Simulation summary

In experiments on unstrained YbAsO4 (I41/amd), the volume is 12.64 Å³/atom (293 K, diffraction). Calculations on YbAsO4 (I41/amd) (-1.5% uniaxial strain along [001]) with r2SCAN yield a mean atomic volume of 12 Å3/atom.
Calculations on AsPTe3 (C2/m) with PET-OMAD-S+D3(BJ) (machine-learned potential) yield a mean atomic volume of 24 Å3/atom.
Calculations on Ti8Ir (I4/mmm, tetragonal) (at 12 gigapascals) with PET-MAD-S 1.6 (machine-learned potential) yield a mean atomic volume of 15 Å3/atom.
With PET-OMat-S (machine-learned potential), we obtain for LuCo3CuC (P6/mmm, hexagonal) (-0.8% uniaxial strain parallel to [0001]) a mean atomic volume of 12 Å3/atom.
With r2SCAN, we obtain for Li5HF4 (R-3m) a mean atomic volume of 8 Å3/atom.
In experiments on unstrained Pt (Fm-3m), the volume is 15.08 Å³/atom (diffraction). With MEAM (force field), we obtain for Pt (R-3m, rhombohedral) (under biaxial strain of +1% in the (0001) plane) a mean atomic volume of 15 Å3/atom.
With PBEsol, we obtain for Cs4CrGeBr12 (R-3m) a mean atomic volume of 33 Å3/atom.
In experiments on CaH2 (Pnma), the volume is 11.98 Å³/atom (diffraction). Calculations on CaH2 (P42/mnm) with r2SCAN yield a mean atomic volume of 16 Å3/atom.
With MACE-MPA-0 (machine-learned potential), we obtain for Sn3Cd3S2Te4 (Pm, monoclinic) a mean atomic volume of 30 Å3/atom.
Calculations on Ta2Ir5RuGe4 (I4/mmm, tetragonal) (under biaxial strain of +1.6% in the (001) plane) with PBEsol yield a mean atomic volume of 15 Å3/atom.
Calculations on CH6F6N3As (R-3m, rhombohedral) (at 6 gigapascals) with r²SCAN+D3(BJ) yield a mean atomic volume of 8 Å3/atom.
With PBEsol, we obtain for VW2Si6 (Immm, orthorhombic) (+1.6% uniaxial strain parallel to [100]) a mean atomic volume of 13 Å3/atom.
With r²SCAN+D3(BJ), we obtain for In2AlTeSe2 (Cm, monoclinic) (under biaxial strain of -2% in the (001) plane) a mean atomic volume of 29 Å3/atom.
With PBEsol, we obtain for CoNiFeCu (Pmm2, orthorhombic) (under biaxial strain of -1.5% in the (001) plane) a mean atomic volume of 11 Å3/atom.
With r2SCAN, we obtain for Ag4SO5 (I4/m, tetragonal) a mean atomic volume of 12 Å3/atom.
With r2SCAN, we obtain for Sn3Pb3C4Ge2 (Pmm2, orthorhombic) (-1% uniaxial strain parallel to [100]) a mean atomic volume of 21 Å3/atom.
Calculations on PdPtNi6 (P-6m2, hexagonal) (NSP calculation) with PBEsol yield a mean atomic volume of 12 Å3/atom.
Calculations on Zr6GeP2 (P-62m, hexagonal) with HSE06 yield a mean atomic volume of 19 Å3/atom.
With r2SCAN, we obtain for Ag3Pd2Sn (C2) (at 2.5 GPa) a mean atomic volume of 17 Å3/atom.
With HSE06, we obtain for Ba2Ru4As3P (Amm2, orthorhombic) a mean atomic volume of 21 Å3/atom.
With PBEsol, we obtain for orthorhombic perovskite YGaO3 a mean atomic volume of 11 Å3/atom.
Calculations on W3Nb (Cmcm) with PET-OMat-S (machine-learned potential) yield a mean atomic volume of 17 Å3/atom.
With r²SCAN-L, we obtain for InAl7N2P6 (Pmm2) (-2.4% uniaxial strain along [010]) a mean atomic volume of 18 Å3/atom.
Calculations on MnWSe4 (P2/c, monoclinic) with PBEsol yield a mean atomic volume of 18 Å3/atom.